1. rhombohedral KNbO₃ in #160: optB88-vdW volume 13.3 Å³ per atom [experimental value: KNbO3 (P4mm): volume 12.98 Å³/atom (diffraction)]
2. HgGa₂Se₄ in #82, in the HgGa₂S₄ lattice: DFT-PBEsol mean electron effective mass 0.10 electron masses